Compound, Symmetry, System, observed, Functional, Remark, Result
Sc2GaN3, Immm, -, -, DFT-PBE, -, computed maximum gap around the Fermi energy 0.865 eV; computed energy gap between occupied and unoccupied states 0.865 eV
hexagonal indium(III) nitride, -, "(10-10) face, 12.3 Å thick", bulk InN (P63mc): band gap = 0.7 eV (photoluminescence), hybrid DFT (HSE06), -, computed lowest direct bandgap 0.876 eV
orthorhombic WMg, Cmmm, "(100) face, 10.1 Å thick", -, DFT (LDA), doubtful: it includes the strain energy of another functional's geometry, surface energy per unit area 2.20 J m⁻²
CaSO4, F-43m, "(110) surface, 9.1 Å film", -, DFT-PBE, -, VBM depth below vacuum 6.63 eV
tetragonal GaZr2, I4/mcm, "neutral gallium on the zirconium site (Ga(Zr)), 24-atom simulation cell, Zr-rich chemical potentials", -, DFT (r2SCAN), doubtful: it includes the strain energy of another functional's geometry, ΔE_f 2.43 eV
TiTaV2O8, P2/m, -, -, DFT-PBEsol, doubtful: the cell and its end members may not have kept one structure, enthalpy of mixing ΔH_mix from the P2/m end members TiV3O8 and TiTa3O8 -36.09 meV per atom
trigonal SnZrHfSe6, P3m1, "arsenic substitutional on selenium (As(Se)) (site 1 of 6), 1 out of 24", -, DFT-PBE, "doubtful: the moment doesn't fit the electron count, so bands are partly filled on this k-mesh", total spin magnetic moment of the cell 0.868 μB; max. atomic spin moment m_s 0.352 μB
rhombohedral ordered Hf0.4Zr0.6N, R-3m, -, -, PW91, doubtful: it includes the strain energy of another functional's geometry, ΔE_f -1.80 eV per atom
bcc iron, Im-3m, "substitutional copper impurity (Cu(Fe)), 1 out of 32", -, DFT-PBE, -, lattice parameter along the a axis 2.842 Å; average distance from the dopant site to its 8 nearest neighbors 2.479 Å; relative change in volume per atom 0.882 %
monoclinic ordered TiS1.5Se0.5, Cm, "atomically thin sheet, 3-layer-thick film", -, PBE+D3(BJ), doubtful, VBM depth below vacuum 6.01 eV
trigonal Hg3Cd3SSe5, P3m1, "tellurium substitutional on selenium (Te(Se)) (site 3 of 5), 1 out of 15", -, PET-MAD-S 1.6 (machine-learned potential), -, substitutional energy 0.48 eV
orthorhombic AlGaInAs3, Imm2, "(010) face, 8.2 Å thick", -, PBE0@PBE, -, VBM depth below vacuum 5.75 eV
monoclinic ordered Zr3Co2Ge0.5Si2.5, Cm, "neutral interstitial oxygen atom (O(i)), 48-site supercell", -, PBEsol+U, -, N(E) within ~0.4 eV of E_F 0.675 states/eV per atom
trigonal Mo3WTaP5, P3m1, -, -, DFT-PBE, -, N(E) within ~0.4 eV of E_F 0.392 states/eV per atom
hexagonal magnesium sulphide, P6_3mc, -, -, HSE06@PBE, -, computed bandgap 4.38 eV
marcasite-type nickel diantimonide, -, "(010) face, 9.6 Å thick", -, DFT (r2SCAN), doubtful: it includes the strain energy of another functional's geometry, surface energy per unit area 0.81 J m⁻²
rhombohedral ZnSnSe2, R3m, -, -, PBE+D3(BJ), -, lattice parameter along the a axis 3.985 Å; c-axis lattice parameter 23.46 Å; volumetric mass density 5.282 g/cm^3; average distance from each atom to its closest neighbor 2.564 Å; mean interlayer spacing ⟨d⟩ 7.821 Å
tetragonal Ga2InPSb2, I-4m2, "(100) face, 6.4 Å thick", -, hybrid DFT (HSE06), doubtful, WF 4.69 eV
orthorhombic SnSi5Ge6, Pmm2, "neutral tin self-interstitial (Sn(i)), 24-site supercell", -, DFT-PBEsol, -, largest displacement magnitude among host-lattice atoms 1.656 Å
rhombohedral ordered Mg0.5Zn0.5GeO3, R3, "neutral germanium vacancy (V(Ge)) (site 1 of 2), 40-site supercell", -, DFT-PBEsol, -, mean radial displacement of the defect's first coordination shell (positive outward) 0.227 Å; largest displacement magnitude among host-lattice atoms 0.321 Å
Ru2FePb, Fm-3m, -, -, DFT-PBE, doubtful: it includes the strain energy of another functional's geometry, ΔE_f 0.45 eV per atom
Cu2InGaO4, P-3m1, -, -, DFT-PBE, -, ΔE_f -1.16 eV per atom
orthorhombic AlInCdO4, Imma, "nitrogen substitutional on oxygen (N(O)) (next to 1 Al, 1 Cd and 2 In), 1 out of 16", -, DFT (r2SCAN), -, total spin magnetic moment of the cell 0.999 μB
HfSiC2, -, "(11-20) film, about 10 Å thick (on the ordered crystal's own axes)", -, vdW-DF-cx, -, VBM depth below vacuum 3.52 eV